We ran r2SCAN+rVV10 on rhombohedral NaHF2 (#166) and found that its ΔHf is -2.41 eV per atom. Experimentally, it has a formation enthalpy of -920.5 kJ/mol (298.15 K, evaluated thermochemical table). We ran r2SCAN+rVV10 on monoclinic RbAuP (#12) and found that its average volume per atom is 26.7 Å^3/atom. When rhombohedral MoTe2 (#160) is calculated with HSE06+D3 (remark: without LO-TO splitting), the highest Γ-point phonon frequency is 309 cm⁻¹. When MoTe2 (P63/mmc) is measured, the highest zone-centre phonon is 290 cm⁻¹ (micro-Raman). We ran r2SCAN meta-GGA on orthorhombic SrZn2Ge2O7 (#63) and found that its ΔHf is -2.06 eV per atom. We ran DFT (PBEsol) on NaZn4Al (P-6m2) and found that its room-temperature resistivity is 16.5 μΩ·cm. We ran anisotropic Eliashberg theory in PBEsol on hexagonal ZrBeB (#194) and found that its superconducting critical temperature Tc (anisotropic Migdal–Eliashberg) is 0.7 K. We ran r2SCAN+rVV10 on trigonal ordered Hg1.25Cd0.75Se (#156) and found that its flat-surface solar absorptance is 57 %, its plasmonic figure of merit −ε′/ε″ at 633 nm is 0.00 and its reflectance (633 nm) is 43 %. When rhombohedral BiInTeSe2 (#160) is calculated with r2SCAN meta-GGA, the calculated band gap is 0.77 eV.